- WP2 in Cmc21: PBEsol λ × mean-squared phonon energy 205 meV², logarithmically averaged phonon energy ħω_log 25.5 meV
- SrTe3 in Pm-3n: r²SCAN+rVV10 (remark: the magnetic order is undecided) magnetic moment per atom 0.00 Bohr magnetons per atom
- rock-salt SrS in Fm-3m: r²SCAN with independent particles and HSE06's gap, where absorption reaches 1 per μm (remark: by direct transitions alone, 0.52 eV above the indirect gap) E(α = 1 μm⁻¹) 3.99 eV
- HfTl2Se3 in No. 11, temperature: 300: Boltzmann equation in PET-MAD, on a structure that the potential relaxed and DFT didn't average lattice thermal conductivity at 300 K from the Boltzmann transport equation with a machine-learned potential 0.65 W/m·K, maximum directional lattice thermal conductivity κ_lat at T = 300 K (BTE with MLIP force constants) 1.10 W/m·K, smallest eigenvalue of κ_lat (ML potential, phonon BTE, T = 300 K) 0.35 W/m·K, ratio of maximum to minimum directional lattice thermal conductivity at 300 K from the Boltzmann transport equation with a machine learning interatomic potential 3.13, MLIP-BTE average κ_lat at 300 K with no isotope scattering 0.65 W/m·K, phonon ⟨Γ/ω⟩ at 300 K (MLIP, BTE) 3.5 %
- cubic perovskite VSrO3: r²SCAN width of the transparency window above the lowest plasmon 1.36 eV, hyperbolic window width ΔE 0.00 eV, chroma 17, L* 45, redness (a*) 0.00, b* -17
- bismuth antimonide (BiSb) in No. 225: r²SCAN+rVV10 hyperbolic window width ΔE 0.00 eV, chroma 0.00, L* 99, redness (a*) 0.00, b* 0.00, lowest principal plasma energy 5.61 eV
- 4H-stannic selenide in No. 186: r²SCAN+rVV10 volume per atom 26.3 Å³ per atom [observed: SnSe2 (P-3m1): volume 25.74 Å³/atom (diffraction)]
- Ca4NaB3O9 in No. 38: a learned potential, harmonic, on a structure that the potential relaxed and DFT didn't minimum optical mode frequency at Γ from a machine-learning force field (MLFF, imaginary modes negative) -132 cm⁻¹, highest zone-centre mode wavenumber from an ML force field neglecting LO/TO splitting 1379 cm⁻¹, lowest cell-doubling zone-boundary phonon frequency (MLIP, imaginary modes shown as negative) -126 cm⁻¹, wavenumber of the largest imaginary mode from a machine-learned force field (written as negative, 0 if absent) -132 cm⁻¹, MLIP maximum phonon frequency 1459 cm⁻¹